Formula; Symmetry; System; Method; Remark; Result; measured
Mg₂ZnO₃; P3̄m1, #164; -2.4% biaxial strain parallel to (0001); PBE0@PBE; -; computed smallest direct gap 5.810 eV; -
Lu₂GaAlO₆; Cm, #8; -; MACE-MPA-0 (machine-learned potential); -; volume 12.8 Å³ per atom; -
antiperovskite Cr₃GaN; -; -; PBEsol; -; "density of states within about 0.2 eV of the Fermi level 1.001 states/eV per atom; shear modulus (Hill average) 123.4 GPa; Young's modulus (Hill average) 319.9 GPa; elastic constant C11 514.4 GPa; elastic constant C12 135.6 GPa; elastic constant C44 91.97 GPa"; -
tetragonal PbTiO₃; P4mm, #99; -; PBE; -; computed band gap 1.71 eV; -
B2 MgAg; Pm3̄m, #221; -1.5% biaxial strain parallel to (001); PET-OMAD-S (machine-learned potential); -; lowest optical phonon at the zone centre (negative if imaginary) 210.9 cm⁻¹; -
rock-salt PbS; -; -; optB88-vdW; -; volume 27.5 Å³ per atom; volume 25.98 Å³/atom (200 K, diffraction)
clinopyroxene MgGeO₃; -; external pressure of 6 GPa; PBEsol+D3(BJ); -; computed band gap 2.59 eV; MgGeO3 (Pbca) at ambient pressure: optical gap 5.68 eV (polycrystal, 295 K, diffuse reflectance)
HfTaNbZrO₈; Cmm2, #35; +1% [100] uniaxial strain; PET-OMat-S (machine-learned potential); -; volume 12.7 Å³ per atom; -
KScHf₂O₆; Pmm2, #25; same cell size and shape as KScTi₂O₆; r2SCAN; -; computed band gap 4.18 eV; -
AlN; P6̄m2, #187; -; r2SCAN+rVV10; without LO-TO splitting; top optical phonon 880 cm⁻¹; AlN (F-43m): highest zone-centre phonon 646 cm⁻¹ (film, infrared spectroscopic ellipsometry)
Sn2FeNbO6; P4/mmm; at 1.5 GPa; PBEsol; -; net moment 0.25 μB per atom; -
trigonal Se; P3221; -; B3PW91; doubtful: it includes the strain energy of another functional's geometry; energy relative to the P3121 structure -0.10 meV/atom; -
MgCaCl₂Br₂; Cm, #8; -; PBE+D3(BJ); -; mean distance from the Ca site to its 6 nearest neighbours 2.794 Å; -
TiO₂; P3₂21, #154; -; PBE; -; "shear modulus (Hill average) 14.35 GPa; Young's modulus (Hill average) 40.39 GPa; elastic constant C11 95.21 GPa; elastic constant C12 55.72 GPa; elastic constant C13 64.56 GPa"; "TiO2 (phase not stated): Young's modulus 283 GPa (298 K, isotropic average from single-crystal elastic constants); TiO2 (rutile, P42/mnm): shear modulus 108.1 GPa"
TiVS4; -; sheet, on the lattice of HfVS4; LDA; -; work function 6.01 eV; -
AlB₂N₂P; P3m1, #156; -; r2SCAN; without LO-TO splitting; top optical phonon 983 cm⁻¹; -
CaMgCl₄; C2/m, #12; -; PBE+D3; -; energy of formation -2.20 eV per atom; -
L11 PtCu; R3̄m, #166; +1% biaxial strain parallel to (0001); r2SCAN; -; "mean Fermi velocity 7.720 10⁵ m/s; energy relative to the unstrained cell 2.701 meV/atom; mean in-plane stress, positive in tension 3.609 GPa"; -
MnO; I-4m2; +1.5% biaxial strain in the (001) plane; LDA; -; computed band gap 0.00 eV; unstrained MnO (Fm-3m): band gap 3.6 eV
ordered MgCl₁.₅Br₀.₅; P3m1, #156; -; PBE+D3(BJ); -; volume 23.2 Å³ per atom; -
Li₂TaNbO₆; R3, #146; -; PBE; doubtful; mean electron mass 1.40 electron masses; -
O2-LiCoO₂; P6₃mc, #186; -; GW (G0W0 from PBE); -; computed band gap 2.09 eV; -
ZrTa₂Si₆; C222, #21; -; LDA; -; density of states within about 0.2 eV of the Fermi level 0.207 states/eV per atom; -
ZnBi₂O₆; Pmn2₁, #31; -1.2% [010] uniaxial strain; MACE-MPA-0 (machine-learned potential); -; volume 14.0 Å³ per atom; -
NbPt₃S₆Se₂; P2/m, #10; -2% biaxial strain parallel to (100); PBE+D3(BJ); -; mean in-plane stress, positive in tension -2.525 GPa; -
ZnSe; -; -; PET-OMat-S (machine-learned potential); -; "longitudinal speed of sound in a polycrystal 4.273 km/s; transverse speed of sound in a polycrystal 2.338 km/s; elastic Debye temperature 270.4 K"; longitudinal speed of sound 4.58 km/s, transverse speed of sound 2.46 km/s, Debye temperature 271 K (zincblende, calorimetric, low-temperature limit)
WMoS4; P-3m1; -; r2SCAN+D3(BJ); -; volume 17.9 Å³ per atom; -
TaSnSe₄; P3̄m1, #164; -3% biaxial strain parallel to (0001); optB88-vdW; -; "density of states within about 0.2 eV of the Fermi level 0.347 states/eV per atom; energy relative to the unstrained cell 20.30 meV/atom; mean in-plane stress, positive in tension -4.603 GPa"; -
CaCdBr₄; P2/m, #10; +3% [001] uniaxial strain, lateral dimensions fixed; HSE06@PBE; -; computed smallest direct gap 4.066 eV; -
WN; P6₃mc, #186; +3% biaxial strain parallel to (0001); optB88-vdW; -; "density of states within about 0.2 eV of the Fermi level 0.717 states/eV per atom; mean Fermi velocity 3.632 10⁵ m/s"; -
Sn₂SiC; Cm, #8; same cell size and shape as Ge₂SiC; LDA; doubtful; density of states within about 0.2 eV of the Fermi level 0.293 states/eV per atom; -
rock-salt GeTe; -; +1.5% biaxial strain parallel to (001); PBEsol; -; volume 26.5 Å³ per atom; unstrained GeTe (Fm-3m): volume 26.81 Å³/atom (diffraction)